Simulation summary

CoRh, (100) slab, approximately 8 Å in thickness, {0001}-oriented with respect to the parent hexagonal axes by DFT (PBEsol) => a 2.622 Å, b 4.462 Å, avg. NN distance rNN 2.469 Å, vertical distance between the top and bottom atoms 6.302 Å
RbLi2CaSe4 (Cm), neutral Rb interstitial, 32-atom cell by DFT (LDA) => D(E) averaged from about 0.4 eV below to about 0.4 eV above EF 0.101 states/eV per atom
Cs2ZrF6 (P-3m1), (10-10) surface, 16.1 Å film by DFT (LDA) => calculated smallest valence-to-conduction band gap at the same k-point 6.878 eV
AlCl₂MnO₂ (Pmm2, No. 25) by LDA+U => magnetization M 0.67 μB/atom
Al₄CdO₈Zn (Cm, No. 8), V_{O}× center (site 2 of 8), supercell size: 28 atoms, reference: pure elements by MACE-MPA-0 (machine-learned potential) => formation enthalpy 5.55 eV
ordered CrSe₀.₅Te₀.₅ (P4mm, No. 99) by rev-vdW-DF2 => average volume per atom 20.2 Å³ per atom
AsO₄P (Pnma, No. 62), two-dimensional crystal, 2L by SevenNet-l3i5+D3(BJ) (machine-learned potential) => cleavage energy Ecl 0.89 J m-2
orthorhombic PtSi (Pnma, No. 62), Sn_{Si} center, x_Sn = 25% by DFT (PBEsol) => D(E) averaged from about 0.4 eV below to about 0.4 eV above EF 0.259 states/eV per atom
NaS₂Y (R-3m, No. 166), (11-20) facet, slab thickness = 9.8 Å by DFT (r2SCAN) => ionization energy 4.91 eV
Au₃CuSn₄ (C2/m, No. 12), (100) facet, slab thickness = 5.4 Å by PBEsol+D3(BJ) (remark: doubtful: it includes the strain energy of another functional's geometry) => γ_surf 1.58 J m-2
SiTeZr (P4/nmm, No. 129) by PET-MAD-S 1.6 (machine-learned potential) (remark: doubtful: it relaxed to a cell whose proportions differ from the given one's by over 8%) => formation energy per atom -0.90 eV per atom
Ge₃Si₂Sn₇ (P3m1, No. 156) by DFT (PBE) => a 4.414 Å, c lattice constant 21.65 Å
Li2PdH4 (I4/mmm), (101) surface, 7.4 Å film by DFT (PBE) => distance between the top and bottom atomic planes of the slab 5.501 Å, shortest interatomic distance 1.643 Å
In4AlAs2P2Sb (C2) by PBE+D3(BJ) => direction-averaged hole mass mh (harmonic mean) 0.081 m_0, excess enthalpy over a mechanical mixture of I-4 In₄AlP₄Sb and I-4 In₄AlAs₄Sb 1.299 meV/atom
LaY (R3m, No. 160), (11-20) facet, slab thickness = 7.4 Å by PET-OMAD-S (machine-learned potential) => γ_surf 0.77 J m-2
CuPt-ordered Ga2AsSb (R3m), (11-20) surface, 8.3 Å film by DFT (PBE) => calculated smallest valence-to-conduction band gap at the same k-point 1.065 eV; vs lab value: bulk GaAs0.5Sb0.5 (alloy, F-43m): band gap 0.81 eV
CsNiCl3-type Br₃CdCs, Ag_{Cd} center, sublattice concentration 1/6 by DFT (LDA) (remark: doubtful: it includes the strain energy of another functional's geometry) => ΔE_sub 1.96 eV
Cs2HfS3 (P21/m) by DFT (PBE) => direction-averaged hole mass mh (harmonic mean) 0.968 m_0
Cu3RhCo2Al6 (Cmmm) by DFT (PBEsol) => formation energy per atom -0.48 eV per atom
InTe (P6₃/mmc, No. 194) by PBE+D3(BJ) => calculated smallest valence-to-conduction band gap at the same k-point 0.292 eV; vs lab value: InTe (P63/mmc): band gap 2.1 eV (film, 1 layer, scanning tunnelling spectroscopy)
Sr2ZrTiO6 (I4/m), Sc substituting for Ti, 1 in 4 by DFT (PBE) => a 5.748 Å, c lattice constant 8.111 Å, mean dopant-site bond length (CN = 6) 2.091 Å, change in cell volume per atom 1.788 %
Ga4AlN3P2 (R3m), (11-20) surface, 3.4 Å film by DFT (r2SCAN) (remark: doubtful: it includes the strain energy of another functional's geometry) => γ_surf 0.51 J m-2
MoS₃SeTa (P3m1, No. 156), As_{S} center (site 2 of 3), x_As = 8.33% by r2SCAN+D3(BJ) (remark: doubtful: the cells may differ in a second way, such as a distortion that only some of them made, so their differences needn't come from the stated change) => D(E) averaged from about 0.4 eV below to about 0.4 eV above EF 0.410 states/eV per atom
NaScZn4N4 (P2/m) by PET-OMAD-S (machine-learned potential) => bulk elastic modulus 126 GPa